compound & symmetry & system & theory & atomic volume [Å³ per atom] & expt. \\
\hline
rhombohedral Ni2PtGe4 & R-3m & (0001) in-plane biaxial strain of +1.2% & LDA & 15.0 & - \\
CsCl-type InRh & - & (001) in-plane biaxial strain of +1.5% & SG4 & 16.4 & unstrained InRh (Pm-3m): volume 16.32 Å³/atom (diffraction) \\
tetragonal Ni5Pt4 & I4/m & - & PBEsol & 12.8 & - \\
Sn2ZrPbO6 & P4mm & - & MACE-MPA-0 (machine-learned potential) & 14.7 & - \\
orthorhombic Al5CuFeLa & Imm2 & - & HSE06 & 17.4 & - \\
trigonal NiCo2Ti3Si3 & P3m1 & - & PBEsol & 14.1 & - \\
Ti2Cu3 & P4/nmm & +2.4% biaxial strain in the (001) plane & r2SCAN+D3(BJ) & 13.6 & unstrained Ti2Cu3 (P4/nmm): volume 13.67 Å³/atom (diffraction) \\
tetragonal NiAu5As & P4/mmm & - & r2SCAN & 17.7 & - \\
LiCu3 & Pm-3m & - & LDA & 10.8 & - \\
hexagonal RuN3O3Br & P63mc & - & rVV10 & 18.4 & - \\
tetragonal Al5RuTi & P4/mmm & (001) in-plane biaxial strain of -1% & PET-OMAD-S (machine-learned potential) & 15.7 & - \\
tetragonal SnGaKS4 & I-4 & - & HSE06 & 28.9 & - \\